Formula; Symmetry; Theory; Calculated bandgap energy [eV]; experiment
ZnMg4Se5; P2_1; r²SCAN; 3.07; -
Zn2CdMgS4; Pc; r2SCANh; 3.35; -
Sr2Zr7O16; R-3; HSE; 5.68; -
Ga2Ba3O6; I4/mmm; HSE; 2.42; -
Ba3CdGa; Cmcm; r2SCAN+rVV10; 0.00; -
SnPdSe; P2_13; r²SCAN; 0.00; -
Zn3CdSe4; P-43m; HSE; 2.10; Zn3CdSe4 (alloy, F-43m): band gap 2.46 eV (film, 15 K, photoluminescence)
HgMg2Se3; Cc; HSEsol; 2.13; -